Compound & Symmetry & Case & Method & Remark & Highest Γ-point phonon frequency [cm^-1] & experiment \\
\hline
Ga$_2$Al$_2$N$_3$P & #35 & +1.5% biaxial strain parallel to (001), zero out-of-plane strain & PET-MAD-S 1.6 (machine-learned potential) & without LO-TO splitting & 609 & - \\
NiB & #62 & - & PBEsol & without LO-TO splitting & 785 & - \\
SrCaPtAl & #160 & - & PBEsol & without LO-TO splitting & 319 & - \\
Au2AgZn & C2/m & - & PBEsol & without LO-TO splitting & 170 & - \\
Na$_2$GeN$_2$ & #139 & +1.5% biaxial strain parallel to (100), zero out-of-plane strain & CHGNet 0.3.0 (machine-learned potential) & without LO-TO splitting & 822 & - \\
Ag$_2$CdGeS$_4$ & #82 & (001) plane strained biaxially by +0.75% & PBEsol & without LO-TO splitting & 356 & - \\
CdS & #160 & (0001) plane strained biaxially by +0.75% & MACE-MPA-0 (machine-learned potential) & without LO-TO splitting & 271 & CdS (F-43m): highest zone-centre phonon = 246 cm⁻¹ (film, 4.1 nm, 100 K, in situ resonant Raman) \\
Al$_{2}$GaInN$_{4}$ & C2/m, no. 12 & at 8 gigapascals & HSE06 & without LO-TO splitting & 746 & - \\
NaAgYInI$_6$ & #146 & - & r²SCAN & without LO-TO splitting & 158 & - \\
LiThNSe & R-3m & - & MACE-MPA-0+D3(BJ) (machine-learned potential) & without LO-TO splitting & 553 & - \\
Ir$_3$Co & #221 & - & HSE06 & doubtful: a missing or small moment may come from starting with too little spin, or none; without LO-TO splitting & 209 & - \\
ScYN$_2$ & #99 & - & PET-OMat-S (machine-learned potential) & without LO-TO splitting & 632 & - \\